Within r2SCAN, Al2Ge2O7(11-1) surface in No. 15 is found to have an electron affinity E_ea calculated with a semilocal XC functional of 3.70 eV and an IE (semilocal DFT) of 8.14 eV. Within the study of adsorption in HSE06 (starting from r2SCAN's structures), InZr3S(130) surface in No. 63 is found to have an adsorption energy E_ads of H at the HSE06 level of -1.16 eV. Be3SrO4(0001) surface in No. 190 was studied in r2SCAN+rVV10 (remark: from the mean of two faces 1.7 eV apart), where its electron affinity E_ea calculated with a semilocal XC functional equals 0.83 eV and its IE (semilocal DFT) equals 5.38 eV. Within the study of adsorption in HSE06 (starting from r2SCAN's structures), Be3Ni5(104) surface in No. 123 is found to have an adsorption energy E_ads of H at the HSE06 level of -0.86 eV. Within r2SCAN, Cu3PS4 in Pmn21 is found to have a volume of 17.1 Å³/atom. Experiment gives it a volume of 17.52 Å³/atom (diffraction). Within rev-vdW-DF2, ScTeSe4(310) surface in No. 12 is found to have a surface energy of 0.24 J m⁻². FeMnP2(110) surface in No. 26 was studied in r2SCAN, where its adsorption energy E_ads of O at the r2SCAN level equals 0.55 eV. Within r2SCAN+rVV10, AgYTe2 in No. 166 is found to have a magnetization M of 0.00 μ_B/atom.